{"compound": "MgAu6Ag", "space_group": "#187", "system": "cadmium substitutional on gold (CdAu) (site 2 of 2), 1/18 substitution", "method": "HSE06", "remark": "doubtful", "DOS within ~0.4 eV of EF [states/eV per atom]": 0.273}
{"compound": "CrWN2", "space_group": "#8", "system": "indium substitutional on chromium (InCr), 1/8 substitution", "method": "r²SCAN", "remark": "doubtful: it includes the strain energy of another functional's geometry", "substitution energy [eV]": 3.34}
{"compound": "Li2In2STe3", "space_group": "#5", "system": "antimony substitutional on tellurium (SbTe) (site 1 of 2), 1/12 substitution", "method": "GGA-PBEsol", "total spin magnetic moment of the cell [Bohr magnetons]": 1, "maximum site-projected spin moment [Bohr magnetons]": 0.332}
{"compound": "ScPdSi", "space_group": "#187", "method": "GGA-PBEsol", "lowest zone-center optical phonon frequency (negative if imaginary) [cm⁻¹]": 108.8}
{"compound": "hexagonal LiO", "space_group": "P63/mmc", "system": "Sc substituting for Li (site 1 of 2), 1 in 16", "method": "HSE06", "calculated largest gap near EF [eV]": 2.333, "calculated gap between the highest occupied and lowest unoccupied levels [eV]": 2.333, "total spin magnetic moment of the cell [Bohr magnetons]": 2, "maximum site-projected spin moment [Bohr magnetons]": 0.619, "measured": "undoped LiO (P63/mmc): optical gap = 3.0 eV (powder, 295 K, UV/Vis diffuse reflectance)"}
{"compound": "VCoPtPd", "space_group": "#119", "system": "iridium substitutional on cobalt (Ir_Co), 1/8 substitution", "method": "r²SCAN+rVV10", "remark": "doubtful", "DOS within ~0.4 eV of EF [states/eV per atom]": 0.685, "spin polarization P close to the Fermi level [%]": -51.34, "total spin magnetic moment of the cell [Bohr magnetons]": 2.254, "maximum site-projected spin moment [Bohr magnetons]": 1.912}
{"compound": "Mn2FeSn", "space_group": "#63", "method": "r²SCAN", "remark": "doubtful: it includes the strain energy of another functional's geometry", "E_mix (ref. Mn3Sn and Fe3Sn, both P63/mmc) [meV atom⁻¹]": -9.188}
{"compound": "CoNi2InSb", "space_group": "#187", "system": "neutral indium self-interstitial (In_i), 30-atom host supercell", "method": "HSE06", "remark": "doubtful: a missing or small moment may come from starting with too little spin, or none", "DOS within ~0.4 eV of EF [states/eV per atom]": 0.489}
{"compound": "Ga7P3As4", "space_group": "#44", "system": "neutral vacant arsenic site (VAs) (site 2 of 4), 28-atom cell, chemical potentials of the pure elements", "method": "HSE06", "remark": "doubtful: it includes the strain energy of another functional's geometry", "formation enthalpy [eV]": 3.45}
{"compound": "GeAs2Te4", "space_group": "#166", "system": "antimony substitutional on arsenic (SbAs), 1/8 substitution", "method": "PET-OMat-S (machine-learned potential)", "remark": "doubtful: it includes the strain energy of another functional's geometry", "substitution energy [eV]": -0.21}
{"compound": "(10-10)-oriented Ba2LaAg6 surface", "space_group": "#191", "system": "film 21.6 angstroms in thickness", "method": "GGA-PBEsol", "remark": "doubtful", "DOS within ~0.2 eV of EF [states/eV per atom]": 0.589}
{"compound": "Cu2HgSiS4", "space_group": "#31", "system": "tellurium substitutional on silicon (TeSi), 1/4 substitution", "method": "r²SCAN", "cell parameter a [angstrom]": 7.651, "lattice parameter b [angstrom]": 6.539, "c [angstrom]": 6.364, "average of the 4 shortest interatomic distances from the doping site [angstrom]": 2.573, "relative variation of the volume per atom [%]": 3.547}